First-principles data

MACE-MPA-0 (machine-learned potential) predicts that HfPdSi (Pnma) has an average volume per atom of 16 Å3/atom. Measurements on it find a volume of 16.05 Å³/atom (diffraction).
DFT-PBEsol gives Ga3Al2AsSb4 (Imm2) an average volume per atom of 28 Å3/atom.
DFT-PBE predicts that the Hf-Zr-W compound HfZrW4 (F-43m, cubic) has an average volume per atom of 19 Å3/atom.
MEAM (force field) predicts that L12 CuPd3 has an average volume per atom of 14 Å3/atom.
DFT (LDA) predicts that Ag has an average volume per atom of 16 Å3/atom. Experiment gives it a volume of 16.87 Å³/atom (diffraction).
DFT-PBEsol gives the La-Au compound LaAu2 (P6/mmm, hexagonal) an average volume per atom of 23 Å3/atom.
MACE-MPA-0 (machine-learned potential) gives InGa3AsPSb2 (Cm, monoclinic) an average volume per atom of 27 Å3/atom.
optB88-vdW predicts that the Hf-Sc-W-Mo compound HfScW2Mo2 (Imm2, orthorhombic) has an average volume per atom of 18 Å3/atom.
SevenNet-0 (machine-learned potential) predicts that orthorhombic ZnSb has an average volume per atom of 25 Å3/atom. Experiment gives ZnSb (Pbca) a volume of 24.41 Å³/atom (diffraction).
DFT-r2SCAN predicts that La3SiI5 (P-1, triclinic) has an average volume per atom of 43 Å3/atom.
PBE+D3(BJ) gives Sb2S3 (R-3m, rhombohedral) an average volume per atom of 24 Å3/atom. Experimentally, Sb2S3 (Pnma) has a volume of 24.37 Å³/atom (diffraction).
PET-OMAD-S (machine-learned potential) gives wurtzite GaAs (P63mc, hexagonal) an average volume per atom of 23 Å3/atom. Measurements on GaAs (F-43m) find a volume of 22.59 Å³/atom (diffraction).
DFT-PBE predicts that NaBiSO (I41md, tetragonal) has an average volume per atom of 20 Å3/atom.
DFT-PBEsol predicts that YScSi3N4O3 (Cmm2, orthorhombic) has an average volume per atom of 11 Å3/atom.
PET-MAD-S 1.6 (machine-learned potential) gives the Cu-Zn-Pd compound Cu3Zn2Pd (P-3m1, trigonal) an average volume per atom of 13 Å3/atom.
PET-OMat-S (machine-learned potential) gives the cerium iron silicide CeFeSi (P4/nmm, tetragonal) an average volume per atom of 18 Å3/atom.